DFT results

Formula; Space group; expt.; Functional; Remark; Result
Ca₂SnS₃; P-3m1; -; hybrid DFT (HSE06); -; mean atomic volume 23.9 Å³ per atom
CsRbNa₂S₂; P4mm; -; DFT (LDA); -; E_form -1.20 eV atom⁻¹
C16 NiZr2; I4/mcm; band gap = 0 eV (a metal, no gap); LDA (VWN); -; computed VBM–CBM gap 0.00 eV
KLiCdS2; P3m1; -; hybrid DFT (HSE06); -; computed VBM–CBM gap 2.56 eV
Hf₅ZrRh₄Cu₂; I4/mmm; -; r2SCAN+rVV10; -; E_form -0.62 eV atom⁻¹
ZrNbTi₂N₄; Pmm2; -; SCAN; -; DOS within ~0.2 eV of EF 0.441 states/eV per atom
Zr6GaSi; P-6m2; -; vdW-DF-cx; -; mean atomic volume 19.7 Å³ per atom
CaMn₂Si₂N; I4/mmm; -; DFT (PBEsol); not the ground state; "elastic tensor component C13 112.8 GPa; elastic tensor component C33 376.8 GPa; elastic tensor component C44 59.23 GPa; maximum local spin moment 1.098 μB; Poisson's ratio νH in the Hill approximation 0.347"
CaO; Cmcm; CaO (Fm-3m): smallest direct gap = 7.08 eV (assigned to Γ though others put the least direct gap at X, at an unstated temperature); HSE12s; -; computed minimum direct band gap 5.146 eV
Ca₅MgTe₆; P31m; -; DFT (r2SCAN); -; mean atomic volume 38.7 Å³ per atom
Ga2BNSb2; Imm2; -; DFT (PBEsol); -; lowest optical phonon frequency at Γ (imaginary shown as negative) 46.09 cm-1
TiPt₂Se₄Te₂; P-3m1; -; v2-sregTM; -; net spin moment 0.03 μ_B/atom